DFT results

Calculations on rock salt zirconium nitride in Fm-3m, no. 225 with AM05 yield a density of states within about 0.2 eV of the Fermi energy of 0.325 states/eV per atom, an average band velocity magnitude at EF of 10.40 10⁵ m/s, an arithmetic mean of the Voigt and Reuss shear moduli of 163.2 GPa, a Young's modulus (Voigt–Reuss–Hill average) of 407.4 GPa, a second-order elastic constant C11 of 592.1 GPa and a second-order elastic constant C12 of 108.4 GPa. When it is measured, the shear modulus is 160 GPa, the Young's modulus is 510 GPa (fcc), the C11 is 471 GPa (rock salt) and the C12 is 88 GPa (rock salt).
Calculations on cubic Li3Cd intermetallic in Fm-3m, no. 225 ([111] axis strained uniaxially by +0.75%) with LDA (remark: doubtful: the k-mesh, or the interpolation on it, may be too coarse) yield a density of states within about 0.2 eV of the Fermi energy of 0.447 states/eV per atom and an average band velocity magnitude at EF of 7.736 10⁵ m/s.
With PBE, we obtain for AgAl in P-6m2 (+1.6% biaxial strain in the (0001) plane) a density of states within about 0.2 eV of the Fermi energy of 0.261 states/eV per atom, an average band velocity magnitude at EF of 9.924 10⁵ m/s, a strain energy per atom of 4.341 meV/atom and an avg. in-plane stress (+ = tension) of 2.340 GPa.
Calculations on tetragonal NdAu2Sn2 intermetallic in I4/mmm, no. 139 with rSCAN yield a density of states within about 0.2 eV of the Fermi energy of 1.091 states/eV per atom, a degree of spin polarisation around EF of 71.20 % and a maximum site-projected spin moment of 3.021 Bohr magnetons.
Calculations on tetragonal hafnium cobalt nickel silicide (HfCoNiSi2) in I-4m2, no. 119 with LDA yield a density of states within about 0.2 eV of the Fermi energy of 0.754 states/eV per atom and a maximum site-projected spin moment of 0.000 Bohr magnetons.
Calculations on MoReTe4 in Cm with PBEsol yield a density of states within about 0.2 eV of the Fermi energy of 0.417 states/eV per atom.
Calculations on cubic nickel (Ni) in Fm-3m, no. 225 with SCAN yield a density of states within about 0.2 eV of the Fermi energy of 1.109 states/eV per atom, an average band velocity magnitude at EF of 3.837 10⁵ m/s, a degree of spin polarisation around EF of -75.33 % and a maximum site-projected spin moment of 0.876 Bohr magnetons. In experiments on Ni (Fm-3m), the ordered moment is 0.62 μB (for Ni, neutron scattering).
Calculations on B2 FeCo with PBEsol yield a density of states within about 0.2 eV of the Fermi energy of 0.761 states/eV per atom, an average band velocity magnitude at EF of 3.691 10⁵ m/s, a degree of spin polarisation around EF of -58.29 % and a maximum site-projected spin moment of 2.722 Bohr magnetons. Experiment gives it an ordered moment of 2.9 μB (for Fe, ordered alloy, neutron diffraction and magnetometer).
Calculations on tetragonal strontium platinum arsenide (SrPt2As2) in P4/nmm, no. 129 with WC (remark: doubtful) yield a density of states within about 0.2 eV of the Fermi energy of 0.618 states/eV per atom.
Calculations on tetragonal sodium arsenide (NaAs) in P4/mmm, no. 123 with optB88-vdW yield a density of states within about 0.2 eV of the Fermi energy of 0.343 states/eV per atom and an average band velocity magnitude at EF of 10.31 10⁵ m/s.
With PBE+D3(BJ), we obtain for trigonal gold aluminum oxide (AuAlO2) in P3m1, no. 156 (remark: doubtful) a density of states within about 0.2 eV of the Fermi energy of 0.428 states/eV per atom.
Calculations on trigonal ordered Sn1.5Ge0.5C in P3m1, no. 156 with rSCAN yield a density of states within about 0.2 eV of the Fermi energy of 0.144 states/eV per atom.